First-principles data

With PET-OMAD-S (machine-learned potential), we obtain for β-Ge3N4 (P63/m) (started as P63) a volume of 12 Å³/atom. Experiment gives YSb (Fm-3m) a volume of 29.28 Å³/atom (diffraction). With r²SCAN, we obtain for B1 yttrium antimonide a volume of 30 Å³/atom. Experimentally, unstrained LiAlO2 (P41212) has a volume of 10.52 Å³/atom (diffraction). Calculations on α-lithium metaaluminate (-1.5% uniaxial strain along [0001]) with RPBE yield a volume of 8 Å³/atom. With EAM (force field), we obtain for PtCu4Al2 (R3m) (+0.8% uniaxial strain along [0001]) a volume of 13 Å³/atom. Calculations on CaPbSn2O6 (P4/mmm) with r²SCAN yield a volume of 13 Å³/atom. In the lab, GeTe (Fm-3m) at ambient pressure shows a volume of 27.16 Å³/atom (diffraction). With SevenNet-l3i5 (machine-learned potential), we obtain for rhombohedral germanium monotelluride (at 6 GPa) (remark: doubtful) a volume of 24 Å³/atom. Calculations on InBP2 (No. 156) with r²SCAN yield a volume of 18 Å³/atom. Experimentally, unstrained LaCrGe3 (P63/mmc) has a volume of 19.20 Å³/atom (295 K, diffraction). With PBE, we obtain for LaCrGe3 (P63/mmc) (-1.5% biaxial strain in the (11-20) plane) a volume of 19 Å³/atom. Calculations on Ba2SrTi3O9 (No. 25) with r²SCAN yield a volume of 13 Å³/atom. Experimentally, Ta2O5 (Pmmm) at ambient pressure has a volume of 12.73 Å³/atom (diffraction). Calculations on Ta2O5 (I4/mmm) (at 7.5 GPa) with optB88-vdW yield a volume of 18 Å³/atom. With PBEsol, we obtain for NiIn3 (No. 71) a volume of 21 Å³/atom. With rigid-ion Morse (force field), we obtain for CaZn3O4 (No. 38) a volume of 13 Å³/atom. With PET-MAD-S 1.6 (machine-learned potential), we obtain for Ge2Sb2S5 (No. 8) a volume of 25 Å³/atom. Calculations on HfZrPt6B (P4mm) with PBE yield a volume of 16 Å³/atom. Calculations on Cd2InO (No. 63) with PBE yield a volume of 20 Å³/atom. Calculations on Mg2TiGeO6 (No. 146) (at 5 GPa) with PET-OMat-S (machine-learned potential) yield a volume of 10 Å³/atom.